Calculations on ScYN2 [R3m, rhombohedral] with HSE06 hybrid DFT yield a calculated largest energy gap near the Fermi level of 0.914 eV and a calculated HOMO-LUMO energy gap ΔEHL of 0.914 eV. With HSE06 hybrid DFT, we obtain for substitutional Cs on the Ba site in RuLaMgBaO6 [I-4, tetragonal] (on 1 of 4 sublattice sites) (remark: not the ground state) a calculated largest energy gap near the Fermi level of 1.766 eV, a calculated HOMO-LUMO energy gap ΔEHL of 0.000 eV, a total spin magnetic moment of the cell of 11 μ_B and a max. atomic spin moment ms of 1.971 μ_B. Calculations on In substituting for Si in ZrSi2O6 [C2/c] (1 in 8) with r2SCAN+D3(BJ) yield a calculated largest energy gap near the Fermi level of 5.200 eV and a calculated HOMO-LUMO energy gap ΔEHL of 0.043 eV. With HISS, we obtain for ZnSr2O3 [Pnma, orthorhombic] a calculated largest energy gap near the Fermi level of 5.221 eV and a calculated HOMO-LUMO energy gap ΔEHL of 5.221 eV. Calculations on a neutral Y-on-In antisite in Y3Sc2InN6 [P4mm] (48-atom cell) with RS-DDH yield a calculated largest energy gap near the Fermi level of 1.056 eV and a calculated HOMO-LUMO energy gap ΔEHL of 1.056 eV. With HSE06 hybrid DFT, we obtain for a neutral Te-on-Cd antisite (site 3 of 4) in Cd4Se3Te [Pm] (32-atom cell) a calculated largest energy gap near the Fermi level of 0.654 eV, a calculated HOMO-LUMO energy gap ΔEHL of 0.654 eV, a total spin magnetic moment of the cell of 2 μ_B and a max. atomic spin moment ms of 0.640 μ_B. Calculations on Li substituting for Ge in In2Ge2O7 [Fd-3m] (1 in 8) with PBE0 (remark: doubtful: the cell isn't fully relaxed) yield a calculated largest energy gap near the Fermi level of 0.999 eV, a calculated HOMO-LUMO energy gap ΔEHL of 0.000 eV, a total spin magnetic moment of the cell of 3 μ_B and a max. atomic spin moment ms of 0.506 μ_B. Experiment gives undoped In2Ge2O7 (C2/m) a band gap of 4.43 eV. With HSE06 hybrid DFT, we obtain for a neutral Cd-on-Hg antisite defect in Zn2HgCdTe4 [Amm2, orthorhombic] (32 atoms/cell) a calculated largest energy gap near the Fermi level of 1.345 eV and a calculated HOMO-LUMO energy gap ΔEHL of 1.345 eV. With HSE06 hybrid DFT, we obtain for orthorhombic VInO4 a calculated largest energy gap near the Fermi level of 4.833 eV and a calculated HOMO-LUMO energy gap ΔEHL of 4.833 eV. Calculations on a neutral missing Fr atom in InLiFr2Cl6 [Fm-3m, cubic] (30 atoms/cell) with HSE06 hybrid DFT yield a calculated largest energy gap near the Fermi level of 3.998 eV, a calculated HOMO-LUMO energy gap ΔEHL of 0.000 eV and a max. atomic spin moment ms of 0.087 μ_B. Calculations on K2Ag2ZrS4 [C2] with HSE06 hybrid DFT yield a calculated largest energy gap near the Fermi level of 2.909 eV and a calculated HOMO-LUMO energy gap ΔEHL of 2.909 eV. With HSE06 hybrid DFT, we obtain for the neutral F interstitial in ZnCdLa2As2O2 [P-4m2, tetragonal] (32 atoms/cell) (remark: doubtful: the cell, or its vacuum, may be too small for this result) a calculated largest energy gap near the Fermi level of 0.984 eV and a calculated HOMO-LUMO energy gap ΔEHL of 0.000 eV. With HSE06 hybrid DFT, we obtain for Mg7ReC12 [C2/m] (close pair) a calculated largest energy gap near the Fermi level of 0.248 eV and a calculated HOMO-LUMO energy gap ΔEHL of 0.088 eV. With HSE06 hybrid DFT, we obtain for substitutional Al on the Mg site (site 1 of 3) in Zn2CdMg3S6 [Cm, monoclinic] (on 1 of 9 sublattice sites) a calculated largest energy gap near the Fermi level of 3.115 eV and a calculated HOMO-LUMO energy gap ΔEHL of 0.000 eV. Calculations on substitutional Cl on the F site (site 6 of 6) in ZnAs2F12 [P-1, triclinic] (on 1 of 36 sublattice sites) with rVV10 yield a calculated largest energy gap near the Fermi level of 2.330 eV and a calculated HOMO-LUMO energy gap ΔEHL of 2.330 eV. With HSE03, we obtain for SnSr2O4 [P42/ncm, tetragonal] a calculated largest energy gap near the Fermi level of 4.314 eV and a calculated HOMO-LUMO energy gap ΔEHL of 4.314 eV. In the lab, SnSr2O4 (Cmce) shows an optical gap of 4.6 eV (roughly, at an unstated temperature, by optical absorption). Calculations on substitutional Ti on the Ca site in Al2CaO4 [P21/m, monoclinic] (on 1 of 4 sublattice sites) with r2SCAN meta-GGA (remark: doubtful) yield a calculated largest energy gap near the Fermi level of 3.361 eV. With MS-B86bl, we obtain for ZnCd4SSe4 [R3m, rhombohedral] a calculated largest energy gap near the Fermi level of 0.945 eV and a calculated HOMO-LUMO energy gap ΔEHL of 0.945 eV. Calculations on substitutional Pd on the Zn site in Zn2SiO4 [I-42d, tetragonal] (on 1 of 12 sublattice sites) with DD-PBE0 yield a calculated largest energy gap near the Fermi level of 4.562 eV, a calculated HOMO-LUMO energy gap ΔEHL of 4.562 eV, a total spin magnetic moment of the cell of 2 μ_B and a max. atomic spin moment ms of 1.436 μ_B. In the lab, undoped Zn2SiO4 (willemite, R-3) shows a band gap of 5.4 eV. Calculations on Mo2WSe2Te4 [P-6m2, hexagonal] with HSE06 hybrid DFT yield a calculated largest energy gap near the Fermi level of 0.831 eV and a calculated HOMO-LUMO energy gap ΔEHL of 0.831 eV. With r2SCAN0, we obtain for a neutral Ag-on-Rb antisite defect in AgScRb2F6 [Fm-3m, cubic] (30 atoms/cell) (remark: doubtful: the cell's symmetry or starting geometry may have kept it from a lower structure) a calculated largest energy gap near the Fermi level of 4.445 eV and a calculated HOMO-LUMO energy gap ΔEHL of 4.445 eV. With HSE06 hybrid DFT, we obtain for substitutional Sb on the N site (site 3 of 4) in Ga3N2P [Cm, monoclinic] (on 1 of 12 sublattice sites) a calculated largest energy gap near the Fermi level of 0.748 eV and a calculated HOMO-LUMO energy gap ΔEHL of 0.748 eV. Calculations on a neutral V-on-Ti antisite in BaTiV2O8 [C2/m] (48-atom cell) with DSH (remark: doubtful) yield a calculated largest energy gap near the Fermi level of 5.161 eV. Calculations on a neutral Sn-on-Ge antisite defect (site 1 of 3) in Si6Ge5Sn [P-4m2, tetragonal] (24 atoms/cell) with HSE06 hybrid DFT yield a calculated largest energy gap near the Fermi level of 0.690 eV and a calculated HOMO-LUMO energy gap ΔEHL of 0.690 eV. Calculations on ordered Sc0.75In0.25N [I4/mmm, tetragonal] with AM05 yield a calculated largest energy gap near the Fermi level of 0.604 eV and a calculated HOMO-LUMO energy gap ΔEHL of 0.604 eV. With HSE06 hybrid DFT, we obtain for substitutional Cd on the In site in In2ScN3 [Immm, orthorhombic] (on 1 of 10 sublattice sites) a calculated largest energy gap near the Fermi level of 1.839 eV and a calculated HOMO-LUMO energy gap ΔEHL of 0.000 eV. With HSEsol, we obtain for YBa3Sb3 [C2/c, monoclinic] a calculated largest energy gap near the Fermi level of 0.663 eV and a calculated HOMO-LUMO energy gap ΔEHL of 0.663 eV. Calculations on Te substituting for Se in CsHSe [R3m] (1 in 16) with WC yield a calculated largest energy gap near the Fermi level of 2.583 eV and a calculated HOMO-LUMO energy gap ΔEHL of 2.583 eV. With r2SCAN meta-GGA, we obtain for ZrCs2O3 [Cmcm, orthorhombic] a calculated largest energy gap near the Fermi level of 4.438 eV and a calculated HOMO-LUMO energy gap ΔEHL of 4.438 eV. Calculations on S substituting for F (site 1 of 3) in SrMnF5 [C2/c] (1 in 20) with r2SCAN meta-GGA (remark: not the ground state) yield a calculated largest energy gap near the Fermi level of 0.733 eV and a calculated HOMO-LUMO energy gap ΔEHL of 0.733 eV. With r2SCAN meta-GGA, we obtain for substitutional S on the O site (6-fold site) in SnCa6O8 [Fm-3m, cubic] (on 1 of 16 sublattice sites) a calculated largest energy gap near the Fermi level of 3.471 eV and a calculated HOMO-LUMO energy gap ΔEHL of 3.471 eV. With HSE06 hybrid DFT, we obtain for a neutral missing Cr atom in CrNa2O4 [I-42m, tetragonal] (28 atoms/cell) a calculated largest energy gap near the Fermi level of 3.457 eV, a calculated HOMO-LUMO energy gap ΔEHL of 3.457 eV, a total spin magnetic moment of the cell of 6 μ_B and a max. atomic spin moment ms of 1.439 μ_B.